compound	symmetry	case	theory	calculated band gap [eV]	experiment
rock salt AgCl	Fm-3m	-	DFT (PBE)	0.90	band gap = 3.25 eV
zinc-blende ZnS	F-43m	-1.5% uniaxial strain along [001]	DFT-LDA	2.13	unstrained ZnS (sphalerite, F-43m): band gap = 3.6 eV